Calculated properties

NiAs-type MnSb in P63/mmc, (10-10) surface, 3.5 Å film; DFT-PBEsol; net magnetization: 1.77 μB per atom
Ga3TeSe2 in Cm, #8, isolated sheet, 2 layers; PBE+D3(BJ); E_vac − E_VBM: 5.20 eV
CoNiSi2 in Pmm2, #25, Zn_Ni defect, 25% Zn; DFT-PBE; D(E) averaged from about 0.4 eV below to about 0.4 eV above E_F: 0.340 states/eV per atom; M_tot per cell: 0.000 Bohr magnetons; largest on-site spin moment: 0.000 Bohr magnetons
Ti2WMoSi4 in Pmm2, #25, Ge_Si defect (next to 1 Mo, 6 Si, 4 Ti and 1 W), under +1.5% of biaxial strain in the (001) plane (on the ordered crystal's own axes), 12.5% Ge; DFT-r2SCAN; D(E) averaged from about 0.4 eV below to about 0.4 eV above E_F: 0.398 states/eV per atom
α-Bi2Pd in C2/m, (010) surface, 6.5 Å film; DFT-PBE; E_vac − E_F: 4.13 eV
TiMoGe2Si2 in C2, #5; DFT-r2SCAN; unit-cell edge length a: 4.767 Å; length of lattice vector b: 8.534 Å; lattice parameter c: 4.921 Å; calculated density: 6.537 g/cm^3; average nearest-neighbor distance ⟨d_NN⟩: 2.542 Å; average distance between Mo and its 14 nearest neighbours: 2.873 Å
CaSnSiO5 in C2/c, #15, Ga_Si defect, 1 in 4; DFT-PBEsol; unit-cell edge length a: 6.672 Å; length of lattice vector b: 8.959 Å; lattice parameter c: 7.301 Å; average bond length at the dopant site (4 nearest neighbors): 1.837 Å; atomic volume change ΔΩ/Ω_0: 2.180 %
Cd4TeSe2S in P-42m, #111; DFT-PBE; average volume per atom: 30.8 Å^3/atom
ScZrCu2 in P4/mmm, #123, V_Zr⁰ defect, 32-atom cell; DFT-r2SCAN; D(E) averaged from about 0.4 eV below to about 0.4 eV above E_F: 0.875 states/eV per atom
NbWS4 in Cm, #8, isolated sheet, 1 layer; optB88-vdW; D(E) averaged from about 0.2 eV below to about 0.2 eV above E_F: 0.439 states/eV per atom
Na14Mn2O9 in P-3, #147, V_Na⁰ defect (site 3 of 3), 25-atom cell; DFT-r2SCAN; M_tot per cell: 9 Bohr magnetons; largest on-site spin moment: 4.307 Bohr magnetons
SiO2 in Pna2_1, #33, H_i⁰ defect, 24-atom cell; DFT-r2SCAN; M_tot per cell: 1 Bohr magnetons; largest on-site spin moment: 0.380 Bohr magnetons
(110) zinc-blende AlAs surface, 22.3 Å film; DFT-PBE; calculated direct gap E_g,dir: 1.570 eV [experiment: bulk AlAs (zincblende, F-43m): smallest direct gap 3.14 eV (300 K, transmission)]
CoCu in R-3m, #166, Al_Co defect, 25% Al; SCAN; D(E) averaged from about 0.4 eV below to about 0.4 eV above E_F: 0.387 states/eV per atom; spin polarization near E_F: -26.55 %; M_tot per cell: 4.057 Bohr magnetons; largest on-site spin moment: 1.498 Bohr magnetons
NaAgP4Bi2Se12 in P1, #1; DFT-PBE (remark: doubtful); effective mass of electrons: 1.01 m₀
HfSTe in P3m1, #156, isolated sheet, 2 layers; DFT-PBE (remark: doubtful); E_vac − E_F: 4.93 eV
(110) B2 LiHg surface, 11.5 Å film; DFT (LDA); γ_surf: 0.73 J/m²
VCoSi in F-43m, #216; DFT-PBE; unit-cell edge length a: 5.418 Å; calculated density: 5.763 g/cm^3; average nearest-neighbor distance ⟨d_NN⟩: 2.346 Å; average distance between V and its 4 nearest neighbours: 2.346 Å
Na3ClI2 in P-3m1, (11-20) surface, 8.8 Å film; DFT-PBE; electron affinity: 2.41 eV
ScGa2Al3N6 in C2/m, (010) surface, 8.9 Å film; DFT-PBE; γ_surf: 2.51 J/m²
γ-TiCu; DFT-PBE; D(E) averaged from about 0.2 eV below to about 0.2 eV above E_F: 0.624 states/eV per atom; average Fermi velocity: 3.779 10⁵ m/s
(11-20) ordered ZnS0.5Se0.5 surface in R3m, #160, 7.8 Å film; DFT-PBE (remark: doubtful: it includes the strain energy of another functional's geometry); γ_surf: 0.32 J/m²
ZrAl3 in Fmmm; DFT-PBE; average volume per atom: 17.5 Å^3/atom [experiment: ZrAl3 (I4/mmm): volume 17.26 Å³/atom (diffraction)]
(0001) 2H-Ag surface, 9.5 Å film; SCC-DFTB (tight binding); γ_surf: 1.09 J/m² [experiment: Ag (Fm-3m): mean surface energy 1.14 J/m² (crystal-vapour)]
CdSn2O3 in C2/m, #12, Cl_O defect (next to 1 Cd and 3 Sn), 1 in 18; r2SCAN+rVV10 (remark: doubtful: it includes the strain energy of another functional's geometry); substitution energy: 2.36 eV
BeAgGaS3 in P-1, #2; DFT (LDA); effective mass of electrons: 0.22 m₀
H5As3O10 in P-1, #2, V_H⁰ defect (site 1 of 3), 36-atom cell, from the pure elements; rev-vdW-DF2; E_f: 3.14 eV
Ag4SeSO8 in F222; B3LYP; calculated E_gap: 2.71 eV
K2MgH4 in I4/mmm, #139, under +3.6% of biaxial strain in the (001) plane; DFT (LDA); calculated width of the largest electronic gap close to E_F: 3.067 eV; calculated occupied-unoccupied gap: 3.067 eV
Ni2TlS2 in I4/mmm, Cl substituting for S, 1 in 10; DFT-PBEsol; D(E) averaged from about 0.4 eV below to about 0.4 eV above E_F: 0.663 states/eV per atom
(11-20) α-LiAlO2 surface in R-3m, #166, 8.5 Å film; HSE06@PBE; calculated E_gap: 5.20 eV
In4PAs3 in Pmm2; DFT (LDA); unit-cell edge length a: 4.228 Å; length of lattice vector b: 8.468 Å; lattice parameter c: 5.965 Å